Simulation summary

GaIr2Ca2Si [P4mm, #99]
functional: DFT (PBEsol)
volume: 19.9 Å³ per atom

InV2 [I4/mmm, #139]
functional: HSE06 hybrid DFT
lowest zone-center optical phonon frequency (negative if imaginary): 164.0 1/cm

TiMoCN [P31m]
functional: TASK
calculated energy gap: 0.00 eV

Al2ScGaN4 [R3m]
functional: HSE06 hybrid DFT
calculated energy gap: 2.55 eV

Zr3PtGa5 [P-62m]
functional: HSE06 hybrid DFT
calculated energy gap: 0.00 eV

NaKCs4At6 [C2/m, #12]
functional: rSCAN
remark: doubtful: it includes the strain energy of another functional's geometry
ΔH_f: -1.68 eV per atom

MgKSb [P4/nmm, #129]
functional: r2SCAN meta-GGA
volume: 32.0 Å³ per atom
observed: volume = 31.65 Å³/atom (diffraction)

BiLa2O2 [I4/mmm, #139], -0.8% (001) biaxial strain
functional: DFT (PBEsol)
remark: without LO-TO splitting
highest Γ-point phonon frequency: 444 1/cm

MgHg3S3Te [Pmn21]
functional: r2SCAN meta-GGA
ΔH_f: -0.52 eV per atom

kesterite-type ZnCu2GeTe4, uniaxial strain ε = -2% along [100]
functional: DFT (PBEsol)
volume: 26.4 Å³ per atom

Mg2SiGeBi4 [I-4, #82]
functional: PET-OMat-S (machine-learned potential)
bulk modulus K: 32 GPa

PtNa2 [Fm-3m, #225]
functional: DFT-LDA
calculated smallest valence-to-conduction band gap at the same k-point: 0.651 eV

AlIn3As2Sb2 [P3m1, #156], uniaxial strain ε = -2% along [0001]
functional: DFT (PBEsol)
volume: 29.6 Å³ per atom

Nb4VN5 [P-6m2, #187]
functional: DFT-LDA
volume: 10.1 Å³ per atom

ErBaB2O6 [R-3, #148]
functional: r2SCAN meta-GGA
largest atomic spin magnetic moment: 3.265 μ_B

Cd4SSeTe2 [P3m1, #156]
functional: r²SCAN+D3(BJ)
calculated energy gap: 0.60 eV

GaRbGeBr6 [P312, #149], constrained to the RbScGeBr6 lattice
functional: r2SCAN meta-GGA
calculated smallest valence-to-conduction band gap at the same k-point: 2.566 eV

Hf2RhCu3 [P4mm], at 16 GPa
functional: HSE06 hybrid DFT
volume: 14.1 Å³ per atom

ordered CdAs0.25P1.75 [P2, #3]
functional: DFT (PBEsol)
m_e*: 0.28 m_e

BiCaBaF [P4/nmm, #129]
functional: SevenNet-l3i5+D3(BJ) (machine-learned potential)
lowest zone-center optical phonon frequency (negative if imaginary): 11.12 1/cm

Na3Sr3P2Sb [P-62m]
functional: r2SCAN meta-GGA
hole eff. mass (directional harmonic avg.): 0.432 m_e

CuRh2Ta [Fm-3m, #225]
functional: r²SCAN+D3(BJ)
volume: 14.0 Å³ per atom

InSbS3 [Cmc21], -2.4% uniaxial strain along [010]
functional: PBE0
calculated energy gap: 1.65 eV

W2Ta2S7Se [P3m1, #156]
functional: r²SCAN+rVV10
ΔH_f: -0.91 eV per atom

CdZnMg4S6 [C2/m, #12], at p = 15 GPa
functional: HSE06 hybrid DFT
calculated energy gap: 2.83 eV

Cu4Pt [I4/m, #87]
functional: r2SCAN meta-GGA
density ρ: 12.10 g/cm^3
⟨d_NN⟩: 2.535 Å
lattice constant a: 5.764 Å
lattice parameter c: 3.711 Å
Pt-site bond length averaged over the 12 nearest neighbours: 2.603 Å

hexagonal delafossite CuYO2, +3.6% [11-20]/[1-100] shear strain
functional: DFT (PBEsol)
remark: without LO-TO splitting
highest Γ-point phonon frequency: 730 1/cm

vanadium aluminum carbide [R3m, #160]
functional: r2SCAN meta-GGA
volume: 11.8 Å³ per atom

Na3FrI4 [Cmmm, #65]
functional: r²SCAN+D3(BJ)-ATM
static ε_r: 12.4

ZrTeHBr [R3m, #160], constrained to the ZrTeHI lattice
functional: BEEF-vdW
remark: without LO-TO splitting
highest Γ-point phonon frequency: 892 1/cm

ReV2 [P-3m1, #164]
functional: DFT-LDA
ΔH_f: -0.31 eV per atom

In3GaAlSb5 [Imm2]
functional: optB88-vdW
remark: doubtful: it includes the strain energy of another functional's geometry
ΔH_f: -0.11 eV per atom